DFT results

rock-salt TaC, (110) face, 11.1 Å film by PBEsol (remark: doubtful: it includes the strain energy of another functional's geometry) -> surface energy 3.63 J/m2; vs expt.: TaC (phase not stated): mean surface energy = 1.29 J/m² (1373 K)
HfIr3 intermetallic, (111) film, about 9 Å thick, with Zr for the outermost Hf by PBE -> density of states within about 0.2 eV of the Fermi level 1.097 states/eV per atom
orthorhombic PdPt5Ge3 (palladium platinum germanide) (Amm2), (010) face, 5.8 Å film by PBE -> density of states within about 0.2 eV of the Fermi level 0.549 states/eV per atom
orthorhombic MoWSi4 (molybdenum tungsten silicide) (Cmmm) by PBEsol -> volume 13.4 Å³/atom
w-AlN, (10-10) face, 10.8 Å film by PET-OMat-S (machine-learned potential) -> surface energy 2.16 J/m2
beta-GaSe (P63/mmc), sheet, 3 layers by HSE06 -> ionization energy 5.76 eV; vs expt.: GaSe (P-6m2): ionisation energy = 5.4 eV (ultraviolet photoemission in ultrahigh vacuum)
orthorhombic LaBi2 intermetallic (Cmce) by PBEsol -> lattice constant a 6.564 Å, lattice constant b 6.439 Å, lattice constant c 18.09 Å
β-RuP4 (P-1), (001) face, 11.6 Å film by PBE (remark: doubtful: it includes the strain energy of another functional's geometry) -> surface energy 1.45 J/m2
orthorhombic Ta2TiC3 (tantalum titanium carbide) (Immm), (001) face, 14.1 Å film by PBE -> surface energy 3.59 J/m2
Zn3CdO4 (P-43m) by PBE -> bulk modulus 118 GPa
orthorhombic Al2BN3 (Cmc2_1), (100) face, 13.4 Å film by PBE0@PBE -> electron affinity 1.43 eV
TaNbW2S8 (tantalum niobium tungsten sulfide), sheet by r2SCAN -> density of states within about 0.4 eV of the Fermi level 0.377 states/eV per atom, energy of mixing from NbWS4 and TaWS4 as such sheets -0.410 meV/atom
cubic Ba2TaSnO6 (barium tantalum tin oxide) (Fm-3m) by PBEsol -> bulk modulus 141 GPa
cubic MnSe2 (manganese selenide) (Pa-3), (001) face, 11.6 Å film by LDA (remark: not the ground state; doubtful: it includes the strain energy of another functional's geometry) -> surface energy 0.96 J/m2
trigonal NbSn3S8 (niobium tin sulfide) (P-3m1) by PET-MAD-S 1.6 (machine-learned potential) (remark: doubtful: it includes the strain energy of another functional's geometry) -> formation energy -0.65 eV/atom
Ti2InC (P63/mmc), (11-20) surface, 4.7 Å film by PBE -> work function 3.42 eV